1. rutile-type IrO2, biaxially strained by -3.6% in the (110) plane: r²SCAN lattice constant a 4.457 Å, lattice constant c 3.048 Å, density 12.32 g/cm³, mean distance to the nearest neighbour 1.920 Å, shortest distance from Ir to its first shell of neighbours 1.879 Å, longest distance from Ir to its first shell of neighbours 1.981 Å; vs experiment: unstrained IrO2 (rutile, P42/mnm): a = 4.49, c = 3.14 Å; unstrained IrO2 (tetragonal, P42/mnm): density = 11.66 g/cm³
2. BrGdO (P4/nmm): GGA-PBEsol net magnetic moment 2.33 μB/atom
3. HgMgN2Sr (I4mm): vdW-DF-cx lowest optical phonon at the zone centre (negative if imaginary) -131.1 cm⁻¹
4. Au2CsRbSe4Te2 (C2), under uniaxial strain of +0.5% in the [100] direction: GGA-PBEsol (remark: without LO-TO splitting) highest zone-center phonon frequency 230 cm-1
5. ScInY2N4 (C2/m): GGA-PBEsol (remark: without LO-TO splitting) highest zone-center phonon frequency 569 cm-1
6. Cd7S8Zn (P3m1): DD-RSH-CAM computed band gap 2.77 eV
7. As3In7P3Sb (R3m): PET-MAD-S 1.6 (machine-learned potential) (remark: without LO-TO splitting) highest zone-center phonon frequency 324 cm-1
8. BaLa2RuY (P4/mmm): HISS+SOC computed band gap 0.00 eV
9. CsRbS (P63/mmc): PET-OMAD-S (machine-learned potential) bulk modulus 19 GPa
10. Al4NSb3 (I-42m), under uniaxial strain of +3% in the [110] direction: HSE03+SOC volume 23.1 Å³/atom
11. C2N2VZr3 (R-3m): GGA-PBEsol (remark: not the ground state; doubtful) density of states within about 0.2 eV of the Fermi level 0.357 states/eV per atom, shear modulus (Hill average) 176.2 GPa, Young's modulus (Hill average) 431.3 GPa, elastic constant C11 483.9 GPa, elastic constant C12 144.0 GPa, elastic constant C13 154.2 GPa
12. In4AlSbP4 (Imm2): HSE03 mean electron effective mass 0.09 m_e
13. Li2SbTe4Y (P2/m): PET-OMAD-S (machine-learned potential) formation energy -0.87 eV/atom
14. BeMg4Se2Te3 (Imm2): GGA-PBEsol elastic Debye temperature 222.7 K
15. NbO8ScSi2 (I-4): GGA-PBEsol elastic Debye temperature 732.6 K
16. CNS2Y4 (P2/m): LAK formation energy -1.81 eV/atom
17. Ge9Si (R3m): PET-OMat-S (machine-learned potential) bulk modulus 58 GPa
18. Ni5V (C2/m), under uniaxial strain of +1.5% in the [001] direction: MEAM (force field) (remark: without LO-TO splitting) highest zone-center phonon frequency 436 cm-1
19. CCa2F2N2 (P-3m1): r²SCAN (remark: doubtful) hole mass (harmonic mean over directions) 4.175 m_e
20. AsB4PSb2 (Amm2), biaxially strained by +0.75% in the (010) plane: r²SCAN lattice constant a 3.525 Å, lattice constant b 6.982 Å, lattice constant c 10.05 Å, density 5.270 g/cm³, mean distance to the nearest neighbour 2.096 Å, shortest distance from Sb to its first shell of neighbours 2.213 Å
21. GaNbPt (F-43m), under uniaxial strain of -1% in the [001] direction: DFT-LDA computed smallest direct gap 0.385 eV
22. InNaO2 (P63/mmc), in the unit cell of NaYO2: r²SCAN (remark: doubtful: two programs disagree under PBEsol) birefringence (extraordinary less ordinary index) -0.276
23. CMgSc2 (R-3m): GGA-PBEsol bulk modulus 66 GPa
24. wurtzite CdTe, (11-20) plane strained biaxially by +3%, remaining dimensions unchanged: Stillinger-Weber (force field) (remark: without LO-TO splitting) highest zone-center phonon frequency 162 cm-1; vs experiment: unstrained CdTe (F-43m): highest zone-centre phonon = 141 cm⁻¹ (Raman scattering)